Calculated properties

Fe4BaO7 (No. 176)
functional: r²SCAN+rVV10
remark: not the ground state
volume: 13.3 Å3/atom
experiment: volume = 13.27 Å³/atom (diffraction)

rutile-type PdF2, initial structure: rutile
functional: r²SCAN
electronic DOS in a window of about ±0.2 eV centered on the Fermi energy: 0.852 states/eV per atom

Ag3TlZrS4 (P-43m)
functional: HSE
remark: doubtful
average electron effective mass: 0.64 m_0

InNiCoSb (No. 51), (100) in-plane biaxial strain of -1.5%
functional: DFT-LDA
magnetic moment: 0.00 μ_B/atom